{"compound": "WHf3O8", "space_group": "Cmmm", "method": "DFT (PBEsol)", "atomic volume [Å3/atom]": 12}
{"compound": "Fe2OTe", "space_group": "R-3m", "method": "DFT (PBEsol)", "remark": "not the ground state", "atomic volume [Å3/atom]": 14}
{"compound": "anatase-type ZrO2", "space_group": "I41/amd", "system": "-0.5% uniaxial strain along [001]", "method": "PET-MAD-S 1.6 (machine-learned potential)", "atomic volume [Å3/atom]": 14, "measured": "unstrained ZrO2 (P21/c): volume = 11.72 Å³/atom (diffraction)"}
{"compound": "MnVNP", "space_group": "Cc", "system": "+1.6% biaxial strain in the (001) plane", "method": "DFT (PBEsol)", "atomic volume [Å3/atom]": 11}
{"compound": "NaAu5", "space_group": "P6/mmm", "method": "DFT (PBEsol)", "atomic volume [Å3/atom]": 20}
{"compound": "PtTaS4", "space_group": "P2/m", "system": "at 3 gigapascals", "method": "PBE+D3(BJ)", "atomic volume [Å3/atom]": 18}
{"compound": "GeSi3O8", "space_group": "C2", "system": "ε_biax = +3% in the (001) plane", "method": "PET-MAD-S 1.6 (machine-learned potential)", "atomic volume [Å3/atom]": 15}
{"compound": "MnOsO4", "space_group": "Cmmm", "method": "DFT (PBEsol)", "atomic volume [Å3/atom]": 10}
{"compound": "Al2Ag3Ni3", "space_group": "Pmm2", "system": "ε_biax = -2% in the (001) plane", "method": "EAM (force field)", "atomic volume [Å3/atom]": 15}
{"compound": "MgLi2Si2O6", "space_group": "R-3", "system": "at 12 gigapascals", "method": "rigid-ion Morse (force field)", "atomic volume [Å3/atom]": 8}
{"compound": "GeSiCSn", "space_group": "R3m", "system": "ε_biax = -2% in the (0001) plane", "method": "DFT (PBE)", "atomic volume [Å3/atom]": 18}
{"compound": "Ag3Sb", "space_group": "Pm-3m", "system": "at 20 gigapascals", "method": "PET-OMat-S (machine-learned potential)", "atomic volume [Å3/atom]": 17, "measured": "Ag3Sb (Pmm2) at ambient pressure: volume = 18.93 Å³/atom (diffraction)"}
{"compound": "CsCl-type sodium chloride", "method": "PET-MAD-S 1.6 (machine-learned potential)", "atomic volume [Å3/atom]": 21, "measured": "NaCl (Fm-3m): volume = 22.19 Å³/atom (diffraction)"}
{"compound": "GeBiSbSe4", "space_group": "I-4m2", "method": "DFT (PBE)", "atomic volume [Å3/atom]": 28}
{"compound": "TaMnRuAl", "space_group": "F-43m", "system": "-1.5% biaxial strain in the (001) plane", "method": "vdW-DF-cx", "atomic volume [Å3/atom]": 14}
{"compound": "wurtzite lithium bromide", "system": "uniaxial strain ε = -1.5% along [1-100]", "method": "DFT (PBEsol)", "atomic volume [Å3/atom]": 24, "measured": "unstrained LiBr (Fm-3m): volume = 20.81 Å³/atom (diffraction)"}
{"compound": "ZnMgO2", "space_group": "Pmn21", "system": "ε_biax = +1% in the (001) plane", "method": "SevenNet-l3i5 (machine-learned potential)", "atomic volume [Å3/atom]": 13}
{"compound": "Ni2CoPtSi4", "space_group": "Pm", "system": "uniaxial strain ε = +0.8% along [010]", "method": "GFN1-xTB (tight binding)", "remark": "doubtful: it relaxed to a cell whose proportions differ from the given one's by over 8%", "atomic volume [Å3/atom]": 14}
{"compound": "MoReMnB2", "space_group": "Pnnm", "method": "DFT (PBE)", "atomic volume [Å3/atom]": 10}
{"compound": "Bi2Te2Se", "space_group": "R3m", "system": "+1.6% uniaxial strain along [1-100]", "method": "PBE+D3(BJ)", "atomic volume [Å3/atom]": 32}
{"compound": "GaYN2", "space_group": "P-4m2", "method": "DFT (PBE)", "atomic volume [Å3/atom]": 15}
{"compound": "MnFe5Ni6", "space_group": "P4/mmm", "system": "-2% biaxial strain in the (001) plane", "method": "DFT (PBEsol)", "atomic volume [Å3/atom]": 10}
{"compound": "W4Se7Te", "space_group": "Cm", "method": "PBE+D3(BJ)", "atomic volume [Å3/atom]": 20}
{"compound": "Sn2NiCo2Eu", "space_group": "P-62m", "method": "PBE+U", "atomic volume [Å3/atom]": 18}
{"compound": "Co6HfZr2Si6", "space_group": "C2/m", "system": "-1.5% uniaxial strain along [100]", "method": "DFT (LDA)", "atomic volume [Å3/atom]": 13}
{"compound": "CsNC", "space_group": "Amm2", "method": "PBEsol+D3(BJ)", "atomic volume [Å3/atom]": 23}
{"compound": "Ni2Mo2W", "space_group": "C2/m", "system": "uniaxial strain ε = -1% along [100]", "method": "PET-OMat-S (machine-learned potential)", "atomic volume [Å3/atom]": 14}
{"compound": "W2NbSiGe5", "space_group": "Cm", "method": "DFT (PBE)", "atomic volume [Å3/atom]": 16}
{"compound": "TiHf2Se4Te2", "space_group": "P3m1", "system": "ε_biax = +1.6% in the (0001) plane", "method": "PBE+D3(BJ)", "atomic volume [Å3/atom]": 25}
{"compound": "TaZr2HfSi4", "space_group": "Pmm2", "method": "PET-OMat-S (machine-learned potential)", "atomic volume [Å3/atom]": 18}
{"compound": "TiCaO2F2", "space_group": "R3m", "method": "SevenNet-0 (machine-learned potential)", "atomic volume [Å3/atom]": 12}
{"compound": "AlZr4N3", "space_group": "P63/mmc", "system": "at 2.5 gigapascals", "method": "DFT (PBEsol)", "atomic volume [Å3/atom]": 14}